DFT results

Formula; Symmetry; Case; Theory; Remark; Result; experiment
scheelite lithium gadolinium tetrafluoride; -; -; LDA; -; spin magnetic moment μS on the gadolinium atom 6.79 Bohr magnetons; -
spinel Yb2CdS4; -; -; vdW-DF-cx; -; ΔEf -1.42 eV/atom; -
chalcopyrite silver gallium disulfide; -; -; PBEsol; the highest polar mode's; frequency of the q = 0 transverse optical mode 351 cm^-1; -
KV2O4(IO3)3; Ima2; -; B3LYP; -; calculated bandgap 3.35 eV; -
rhombohedral elemental bismuth; -; -; vdW-DF3-opt2; -; "a-axis length 4.566 Å; lattice constant c 11.836 Å"; a = 4.546, c = 11.862 Å (hexagonal axes, 298 K, asymmetric X-ray film method)
uranium(II) oxide (UO); Fm-3m, no. 225; -; HSE06+D3; -; a-axis length 4.822 Å; a = 4.92 Å (NaCl type, 298 K)
defect chalcopyrite HgIn2Te4; -; lattice parameters and atomic positions from r2SCAN+rVV10; HSE06; -; calculated bandgap 1.30 eV; band gap 0.86 eV (defect chalcopyrite (uncertain), 298 K)
silver metaantimonate (AgSbO3); Fd-3m, no. 227; -; PBE0; -; mean atomic volume 13.6 Å3/atom; volume 13.44 Å³/atom (298 K, diffraction)